DFT results

Task: estimate the WC result for Lu$_6$PdIn$_2$ in P$\bar{6}$2m, No. 189 (remark: doubtful: it includes the strain energy of another functional's geometry).
Answer: formation energy -0.4 eV atom⁻¹

Q: What does AM05 give for SrMgAuSi2 in I-4m2?
A: The formation energy is -0.5 eV atom⁻¹.

Q: What does DFT-PBEsol give for CNaO5Pu in P63/mmc?
A: The formation energy is -2.3 eV atom⁻¹.

Q: What does SevenNet-0+D3(BJ) (machine-learned potential) give for ordered CaAlSi$_{0.5}$Ge$_{0.5}$O$_4$F in C2, No. 5?
A: The bulk elastic modulus is 115 GPa.

Task: estimate the DFT-PBEsol result for Mn8O in Fm-3m (remark: doubtful).
Answer: lowest zone-center optical phonon frequency (negative if imaginary) 132.6 cm⁻¹

Task: estimate the DFT-r2SCAN result for ordered Ba$_{0.5}$Sr$_{0.5}$Co$_2$O$_4$ in P$\bar{3}$, No. 147.
Answer: largest atomic spin magnetic moment 2.553 μB

Task: estimate the DFT (LDA) result for Ba2AgAuIn in Imm2 (+2.4% uniaxial strain along [010], other dimensions held).
Answer: calculated band-gap energy 0.0 eV

Task: estimate the mBJ result for SiC in P3m1, No. 156 (+2.25% shear strain between [11-20] and [0001]).
Answer: strong-absorption edge at α = 10 × 10⁴ cm⁻¹ 5.567 eV, R at 589 nm 18.65 %, optical constant n at 589 nm 2.521, imaginary part of the refractive index at 589 nm 0.000, optical constant n at 193 nm 3.818 and imaginary part of the refractive index at 193 nm 0.725
When unstrained SiC (phase not stated) is measured, the refractive index is 2.654.

Q: What does rev-vdW-DF2 give for Al$_6$TeSe$_2$S$_3$ in P3m1, No. 156 (on the lattice of Ga6TeSe2S3)?
A: The median energy of optical excitations is 4.969 eV.

Task: estimate the DFT-r2SCAN result for Y$_2$Pt$_3$PdZn$_2$ in P3m1, No. 156.
Answer: average volume per atom 19 A^3/atom

Task: estimate the vdW-DF result for FeIr$_2$Al$_4$ in I4/mmm, No. 139 (remark: doubtful: it includes the strain energy of another functional's geometry).
Answer: formation energy -0.6 eV atom⁻¹

Q: What does EV93 give for ZnGeP$_2$ in Fdd2, No. 43?
A: The median energy of optical excitations is 4.401 eV.

Q: What does DFT-PBEsol give for Au$_6$CdAs in Pmm2, No. 25 (remark: without LO-TO splitting)?
A: The maximum zone-center phonon frequency (no LO-TO splitting) is 151 cm⁻¹.

Q: What does DFT-PBEsol give for CsNaInBi in R3m, No. 160?
A: The elastic modulus C$_{13}$ is 7.30 GPa, the elastic modulus C$_{33}$ is 19.30 GPa, the elastic modulus C$_{44}$ is 7.80 GPa, the Voigt-Reuss-Hill Poisson ratio ν$_{VRH}$ is 0.311, the polycrystalline longitudinal sound velocity is 2.146 km/s and the polycrystalline transverse sound velocity is 1.123 km/s.

Task: estimate the DFT-r2SCAN result for Ni$_2$CuIn$_2$ in P$\bar{3}$m1, No. 164.
Answer: formation energy -0.1 eV atom⁻¹

Task: estimate the r²SCAN+D3(BJ) result for C$_4$H$_6$N$_2$S$_2$Sn in Pmmn, No. 59.
Answer: average volume per atom 14 A^3/atom
Experimentally, it has a volume of 13.92 Å³/atom (174 K, diffraction).